Simulation summary

Calculations on BN (F-43m) (-2% biaxial strain in the (111) plane) with RPBE yield a conduction-band effective mass of 0.39 mₑ. With revPBE, we obtain for cubic boron arsenide (F-43m) a conduction-band effective mass of 0.30 mₑ. With PBEsol, we obtain for 3R-silver indium oxide (under biaxial strain of +0.5% in the (0001) plane) (remark: doubtful: the gap is so narrow that the bands may be inverted) a conduction-band effective mass of 0.31 mₑ. Calculations on T2-Al2MgC2 (P-3m1) (under uniaxial strain of -1% in the [11-20] direction) with PBEsol+D3(BJ) yield a conduction-band effective mass of 0.35 mₑ. With LDA, we obtain for vacancy-ordered double perovskite cesium hexachlorostannate (under 1.5 GPa pressure) a conduction-band effective mass of 0.42 mₑ. Calculations on stishovite (silica) (under uniaxial strain of -1.2% in the [110] direction) with AM05 yield a conduction-band effective mass of 0.53 mₑ. As measured, SiO2 (amorphous) has an electron mass of 0.5 m_e (film, tunnelling effective mass, thermally grown thin oxide, Fowler-Nordheim tunnelling). With r²SCAN, we obtain for hexagonal potassium antimonide a conduction-band effective mass of 0.17 mₑ. Calculations on perovskite potassium tantalate (under biaxial strain of -1.2% in the (001) plane) with WC yield a conduction-band effective mass of 0.39 mₑ. When unstrained KTaO3 (perovskite, Pm-3m) is measured, the electron mass is 0.8 m_e (density-of-states, Seebeck coefficient). With PBEsol, we obtain for 3C-silicon carbide (F-43m) (under biaxial strain of -2.4% in the (001) plane) a conduction-band effective mass of 0.29 mₑ. As measured, unstrained SiC (zincblende, F-43m) has an electron mass of 0.31 m_e. Calculations on alpha-boron (R-3m) with vdW-DF2 (remark: doubtful) yield a conduction-band effective mass of 1.55 mₑ. In the lab, B (β-rhombohedral, R-3m) shows an electron mass of 4.5 m_e. With WC, we obtain for zinc-blende ZnSe (F-43m) (under uniaxial strain of +2% in the [001] direction) a conduction-band effective mass of 0.09 mₑ. When unstrained ZnSe (F-43m) is measured, the electron mass is 0.16 m_e (298 K, density-of-states). With PBEsol, we obtain for zinc-blende aluminum arsenide (under uniaxial strain of -0.5% in the [001] direction) (remark: doubtful: the result may have an error that comes from the set-up or the analysis) a conduction-band effective mass of 0.32 mₑ. In experiments on unstrained AlAs (F-43m), the electron mass is 0.71 m_e (density-of-states, X minimum). Calculations on zinc-blende silver iodide with rSCAN yield a conduction-band effective mass of 0.20 mₑ. Measurements on AgI (phase not stated) find an electron mass of 0.53 m_e (weighted average over directions). Calculations on hexagonal La2O2S (P-3m1) (at 16 GPa) with LDA (remark: doubtful) yield a conduction-band effective mass of 0.88 mₑ. With PBEsol, we obtain for wurtzite InP (P63mc) a conduction-band effective mass of 0.05 mₑ. Experiment gives InP (P63mc) an electron mass of 0.078 m_e (nanostructure, along c, magneto-photoluminescence up to 29 T). Calculations on wurtzite CdS (P63mc) (at 2 GPa) with TASK yield a conduction-band effective mass of 0.22 mₑ. Experimentally, CdS (P63mc) at ambient pressure has an electron mass of 0.2 m_e (0 K). Calculations on tetragonal In2ScYN4 (I-4m2) with r²SCAN+rVV10 yield a conduction-band effective mass of 0.21 mₑ. Calculations on tetragonal AlScP2 (P-4m2) with PBEsol yield a conduction-band effective mass of 0.48 mₑ. With PW91, we obtain for rhombohedral TiSiC2 (R3m) a conduction-band effective mass of 0.80 mₑ. Calculations on cesium silver bismuth chloride double perovskite (Fm-3m) with LDA yield a conduction-band effective mass of 0.36 mₑ. With AM05, we obtain for cubic rubidium selenide a conduction-band effective mass of 0.32 mₑ. Calculations on cubic Na2O (sodium oxide) (Fm-3m) (-3% [001] uniaxial strain, lateral dimensions fixed) with PBE yield a conduction-band effective mass of 0.33 mₑ. With PBE+D3(BJ), we obtain for trigonal ZnSiN2 (zinc silicon nitride) (P3m1) (under biaxial strain of +2% in the (0001) plane, other dimensions fixed) a conduction-band effective mass of 0.25 mₑ. Calculations on 2H-SnS2 (P-3m1) (-2% biaxial strain in the (0001) plane) with optB86b-vdW yield a conduction-band effective mass of 0.39 mₑ.